Calculated properties

SevenNet-0+D3(BJ) (machine-learned potential) run on Kr (P63/mmc), +2% uniaxial strain along [1-100] finished: cell volume per atom = 52 Å³/atom
HSE06 hybrid DFT run on monoclinic Sr2MoO5 (C2) finished: cell volume per atom = 17 Å³/atom
r2SCAN meta-GGA run on tetragonal Hf3ZrO8 (I-42m), -2% biaxial strain parallel to (001) (remark: without LO-TO splitting) finished: maximum zone-center phonon frequency (no LO-TO splitting) = 753 cm-1
DFT (PBEsol) run on monoclinic Ca6As3P (Cm) finished: electron effective mass = 0.59 mₑ
DFT (PBEsol) run on Hf2FePtSb2 (I-42d), +2.4% biaxial strain in the (001) plane finished: hole conductivity effective mass (directional harmonic mean) = 0.392 mₑ, strain energy per atom = 18.84 meV per atom, mean in-plane stress σ∥ (positive = tensile) = 6.235 GPa
r2SCAN+D3(BJ) run on monoclinic AgNCO (P21/m) finished: cell volume per atom = 14 Å³/atom; vs observed: volume = 14.89 Å³/atom (diffraction)
DFT (PBEsol) run on tetragonal Pb2AgCuS2F2 (P-4m2) finished: ΔHf = -1.0 eV/atom
DFT (PBEsol) run on rhombohedral RuCo4NiPt2 (R-3m) finished: ΔHf = 0.2 eV/atom
MACE-MPA-0 (machine-learned potential) run on hexagonal RbICl2 (P63/mmc) finished: stiffness matrix element C11 = 13.09 GPa, stiffness matrix element C12 = 7.43 GPa, stiffness matrix element C13 = 8.03 GPa, stiffness matrix element C33 = 13.97 GPa, stiffness matrix element C44 = -1.15 GPa
GW (G0W0 from HSE06) run on monoclinic Pb2H7NS (Cc) finished: theoretical band-gap energy = 2.9 eV
PBEsol+U run on tetragonal SrCrF4 (I4/mcm), AFM stacking of FM (101) layers finished: maximum local spin moment = 3.775 μB
DFT-LDA run on cubic LiTaPtZn (F-43m) finished: wavenumber of the lowest-lying optical phonon at the Brillouin zone centre (negative if imaginary) = 165.7 cm-1
WC run on chalcopyrite MgSiAs2, -4.5% biaxial strain parallel to (100) finished: strong-absorption edge at α = 10 × 10⁴ cm⁻¹ = 2.122 eV, reflectance at 589 nm = 39.25 %, index of refraction n for 589 nm light = 4.309, optical constant k at λ = 589 nm = 0.435, index of refraction n for 193 nm light = 1.351, optical constant k at λ = 193 nm = 2.511
r2SCAN meta-GGA run on rhombohedral MoSi4C5 (R3m), ε_biax = +1% in the (0001) plane, all other strains zero finished: mean NN distance = 1.914 Å, minimum first-shell coordination distance d_min of Si = 1.899 Å, maximum first-shell Si–neighbour separation r_max = 1.918 Å
PBEsol+DMFT run on Hf3TiBi2As2 (P-3m1), P-3m1 order with 0% unlike pairs finished: highest long-lived on-site d-electron moment in the paramagnetic (PM) phase = 0.115 μB, largest equal-time local magnetic moment of any d shell = 1.658 μB, m*/m_band = 1.077
HSE06 hybrid DFT run on rhombohedral Na3Ag3As2 (R-3m), at the lattice parameters of Na3Ag3Sb2 finished: strong-absorption edge at α = 10 × 10⁴ cm⁻¹ = 1.550 eV, reflectance at 589 nm = 35.33 %, index of refraction n for 589 nm light = 3.747, optical constant k at λ = 589 nm = 0.801, index of refraction n for 193 nm light = 0.987, optical constant k at λ = 193 nm = 1.571